Simulation summary

| Crystal | Symmetry | System | measured | Functional | Result |
|---|---|---|---|---|---|
| LaMnSiN | #129 | under uniaxial strain of -1.2% in the [001] direction | - | LDA | total magnetic moment per atom 0.3 μB/atom |
| Co4As4Te3Se | #146 | - | - | r2SCAN | average volume per atom 17 A^3/atom |
| NaScS2 | #166 | under uniaxial strain of -3% in the [11-20] direction | - | SevenNet-0+D3(BJ) (machine-learned potential) | average volume per atom 19 A^3/atom |
| hcp Fe | P63/mmc | +2% uniaxial strain along [1-100] | unstrained Fe (Im-3m): volume 11.84 Å³/atom (diffraction) | PBEsol | average volume per atom 10 A^3/atom |